BaAg2SiTe3Se (Cmm2) / HSE / ρ 5.632 g/cm³ / average nearest-neighbor distance 2.668 angstrom / lattice constant a 10.43 angstrom / cell length b 10.70 angstrom / unit cell dimension c 8.910 angstrom / Te-site bond distance averaged over the first neighbor shell 2.504 angstrom
Na<sub>3</sub>TeF (Pm-3m, No. 221), +1% biaxial strain in the (001) plane / LDA / average volume per atom 19.4 Å³ per atom
IrSb (F-43m, No. 216) / r²SCAN / E<sub>f</sub> 0.19 eV atom⁻¹
Mg2SiS4 (P-3m1) / LDA / m<sub>e</sub>* 0.31 m_0
Fe<sub>4</sub>Pt<sub>3</sub>Mn (C2/m, No. 12) / HISS / density of states within about 0.2 eV of the Fermi energy 0.328 states/eV per atom / spin polarization ratio near the Fermi energy -42.67 % / largest local magnetic moment (spin contribution) 4.061 Bohr magnetons
tetragonal zircon bismuth vanadium tetraoxide / r²SCAN / harmonic average of the effective mass of holes over crystal directions 0.770 m_0
LaHf (Pm-3m, No. 221) / vdW-DF3-opt2 (remark: without LO-TO splitting) / maximum zone-center phonon frequency (no LO-TO splitting) 127 cm^-1
PbCuO<sub>2</sub> (Cmmm, No. 65) / vdW-DF-cx / E<sub>f</sub> -0.90 eV atom⁻¹
Ni3Ti-type TiPt<sub>3</sub>, +2% biaxial strain in the (0001) plane / GGA-PBEsol (remark: doubtful: the average over energy may be far from the value at the Fermi level itself, and can even change the other way) / density of states within about 0.4 eV of the Fermi energy 0.589 states/eV per atom
Zn2CrS4 (I-42m) / HSE / total magnetic moment per atom 0.29 μB per atom
K<sub>2</sub>NiPbO<sub>4</sub> (P2/m, No. 10), spins alternating (001) planes / GGA-PBEsol / largest local magnetic moment (spin contribution) 1.546 Bohr magnetons / ΔE relative to the ferromagnetic (FM) start -1.26 meV per Ni atom
InGaTeS (Cm, No. 8), Cm order with 50% unlike pairs / r²SCAN+D3(BJ) / energy relative to the Pm ordering with 100% unlike pairs 33.48 meV/atom
Ba<sub>3</sub>Bi<sub>2</sub>O<sub>7</sub> (I4/mmm, No. 139), +1% biaxial strain in the (001) plane / r²SCAN / average volume per atom 18.0 Å³ per atom
Zr<sub>5</sub>O<sub>8</sub> (R-3m, No. 166) / MACE-MPA-0 (machine-learned potential) (remark: doubtful: it relaxed to a cell whose proportions differ from the given one's by over 8%) / C<sub>44</sub> 49.52 GPa / ν<sub>VRH</sub> 0.323 / polycrystalline longitudinal sound velocity 5.764 km/s / S-wave velocity of the polycrystalline material 2.945 km/s / elastic-constant Debye temperature T<sub>D</sub> 407.3 K
cubic BaNbO<sub>3</sub> / PET-MAD-S 1.6 (machine-learned potential) / average volume per atom 13.8 Å³ per atom [measured: volume 13.18 Å³/atom (diffraction)]
n = 2 Ruddlesden–Popper Sr<sub>3</sub>Ti<sub>2</sub>O<sub>7</sub>, -4.5% biaxial strain in the (110) plane / rigid-ion Morse (force field) / elastic strain energy 54.55 meV/atom / ⟨σ<sub>∥</sub>⟩ (tension positive) -15.93 GPa
Pt2PdNi4 (C2/m), no spin / LDA (remark: doubtful: it includes the strain energy of another functional's geometry) / ΔE relative to the ferromagnetic (FM) start 23.32 meV per Ni atom
NbWSe<sub>2</sub>Te<sub>2</sub> (P3m1, No. 156), +1% biaxial strain in the (0001) plane / r²SCAN+rVV10 (remark: doubtful: the average over energy may be far from the value at the Fermi level itself, and can even change the other way) / density of states within about 0.4 eV of the Fermi energy 0.431 states/eV per atom
Ti<sub>3</sub>Re<sub>8</sub>Al (P3m1, No. 156) / r²SCAN / density of states within about 0.4 eV of the Fermi energy 0.749 states/eV per atom
Hf4N (Cmce), at 10 GPa / r²SCAN / calculated VBM–CBM gap 0.00 eV
La<sub>3</sub>Au<sub>2</sub> (I4/mmm, No. 139) / r²SCAN / density of states within about 0.2 eV of the Fermi energy 0.897 states/eV per atom
SrCaSb (I4/mmm, No. 139) / HSE / calculated VBM–CBM gap 0.64 eV
Ti<sub>3</sub>Nb<sub>4</sub>N<sub>7</sub> (R-3m, No. 166) / r²SCAN / density of states within about 0.4 eV of the Fermi energy 0.443 states/eV per atom
silver vanadium trioxide (C2/m, No. 12), on the lattice of AgTaO3 / r²SCAN (remark: doubtful: two programs disagree under PBEsol) / R(589 nm) 24.55 % / extinction coefficient at 193 nm 1.603